First-principles data

With SevenNet-l3i5 (machine-learned potential), we obtain for α-Ta2C an average volume per atom of 14 A^3/atom. Experimentally, it has a volume of 13.77 Å³/atom (293 K, diffraction).

With vdW-DF3-opt2, we obtain for PtTe2 (P21/c) an average volume per atom of 25 A^3/atom. Measurements on PtTe2 (P-3m1) find a volume of 24.43 Å³/atom (diffraction).

With PBEsol, we obtain for ZrSn2 (I41/amd) an average volume per atom of 23 A^3/atom.

With PBEsol, we obtain for half-Heusler YNiBi (F-43m) (-2% biaxial strain in the (001) plane) an average volume per atom of 21 A^3/atom.

With MACE-MPA-0+D3(BJ) (machine-learned potential), we obtain for LiZn2GaS4 (I-42m) (-2.4% biaxial strain in the (100) plane) an average volume per atom of 19 A^3/atom.

Calculations on SbInF6 (R-3) with PBEsol yield an average volume per atom of 17 A^3/atom.

Calculations on SnSi6C3Ge4 (Cm) (+1.5% uniaxial strain along [100]) with LDA yield an average volume per atom of 16 A^3/atom.

With SevenNet-0+D3(BJ) (machine-learned potential), we obtain for Sb2PTe3 (Cm) (+1% uniaxial strain along [001]) (remark: doubtful: the cells may differ in a second way, such as a distortion that only some of them made, so their differences needn't come from the stated change) an average volume per atom of 29 A^3/atom.

Calculations on Bi5SbS4Te5 (P3m1) (-1% biaxial strain in the (0001) plane) with PET-OMat-S+D3(BJ) (machine-learned potential) yield an average volume per atom of 29 A^3/atom.

Calculations on Pb3GeHg2Te6 (Cmmm) with r2SCAN yield an average volume per atom of 31 A^3/atom.

With PBEsol, we obtain for WCrNi6 (Pmm2) (-1% uniaxial strain along [010]) an average volume per atom of 11 A^3/atom.

Calculations on SnS2 (R-3m) (+2.4% uniaxial strain along [1-100]) with SevenNet-0+D3(BJ) (machine-learned potential) yield an average volume per atom of 23 A^3/atom.

With PBEsol, we obtain for Fe5Co5PtNi (Imm2) an average volume per atom of 11 A^3/atom.

With r2SCAN, we obtain for Ca5Ga4Ge (P4/mmm) an average volume per atom of 24 A^3/atom.

Calculations on Pd2Co3Pt2Ni (I-4m2) (+1.5% biaxial strain in the (100) plane) with r2SCAN yield an average volume per atom of 13 A^3/atom.

Calculations on Ti2PtNiSi2 (R3m) with LAK yield an average volume per atom of 16 A^3/atom.